Simulation summary

[HSE06] SnZnY (P63/mmc), (0001) in-plane biaxial strain of +0.5%: average volume per atom = 23 A^3/atom
[HSE06] GaIn7P5As3 (P3m1): computed bandgap energy = 0.9 eV
[GFN1-xTB (tight binding)] B6As5Sb (Pm), (100) in-plane biaxial strain of -1%: hole effective mass (harmonic mean over directions) = 0.204 m₀, strain-induced change in total energy = 3.113 meV per atom, mean biaxial stress (tension positive) = -3.735 GPa
[PET-OMat-S (machine-learned potential)] Al2Sc2YN5 (C2/m), (001) in-plane biaxial strain of -0.5%: strain-induced change in total energy = 0.783 meV per atom, mean biaxial stress (tension positive) = -2.275 GPa
[PBEsol+DMFT] Ga2ZnIr2Co2Ru (P4mm): largest lasting magnetic moment of any d shell in the paramagnetic regime = 0.803 μ_B, largest instantaneous d-electron local moment = 1.694 μ_B, quasiparticle mass renormalisation = 2.205
[rev-vdW-DF2] InAlSe3 (Cmc21), +3% biaxial strain in the (010) plane: average volume per atom = 27 A^3/atom
[OFR2] Al4W (I4/m): DOS near EF (about ±0.2 eV) = 0.501 states/eV per atom
[TM] ZrGe (P63/mmc): computed bandgap energy = 0.0 eV; vs experiment: ZrGe (Pnma): band gap = 0 eV (metallic, no gap)
[SOGGA] SnSe (P21/m), -1% strain applied along the [100] axis (remark: doubtful): me* = 0.20 m₀
[SCAN] Li2HgSiSe4 (I-42m) (remark: doubtful: it includes the strain energy of another functional's geometry): formation energy from the elements = -0.8 eV per atom
[TASK] Mn4WTi5 (P4/mmm), at p = 16 GPa: DOS near EF (about ±0.2 eV) = 0.938 states/eV per atom
[AM05] NaCl-type GaTe: computed bandgap energy = 0.0 eV; vs experiment: GaTe (C2/m): band gap = 1.65 eV (room-temperature photoluminescence peak)
[HSE06] ScYLa2O6 (P-6m2), -3% strain applied along the [0001] axis: computed bandgap energy = 3.0 eV
[r2SCAN] Pb2STe (R3m), (0001) in-plane biaxial strain of +0.5% (remark: doubtful): hole effective mass (harmonic mean over directions) = 0.169 m₀
[B3PW91] stannite ZnCu2SiS4: computed bandgap energy = 2.9 eV; vs experiment: ZnCu2SiS4 (α): band gap = 3.0 eV (approximate value)
[PBEsol0] S (C2/c), at p = 6 GPa: computed minimum direct band gap = 3.626 eV
[MACE-MPA-0 (machine-learned potential)] MnFeO3 (P21/m): average volume per atom = 11 A^3/atom
[HSE06] Sn4CuAuPd2 (P-3m1), with the lattice vectors of Co2AuCuSn4: incompressibility = 171 GPa
[N12] InScSi2 (P-3m1), with the lattice vectors of ScAlSi2: computed bandgap energy = 0.0 eV
[r²SCAN+rVV10] Co5Ni (Cmmm), +0.8% uniaxial strain along [100]: DOS near EF (about ±0.2 eV) = 0.878 states/eV per atom, spin polarisation near the Fermi level = -70.19 %, largest on-site spin moment = 1.956 μ_B, strain-induced change in total energy = 0.251 meV per atom, uniaxial stress (tension positive) = 0.906 GPa
[r2SCAN] In2Sc3Y3N8 (P2/m): hole effective mass (harmonic mean over directions) = 0.454 m₀
[HSE06] Ga4SiC4 (P63mc), (0001) in-plane biaxial strain of -0.75%: computed bandgap energy = 1.6 eV
[rVV10] Pt2SnTiS8 (P2/m): incompressibility = 48 GPa
[RS-DDH] C18H16S2 (P21/c): computed bandgap energy = 4.7 eV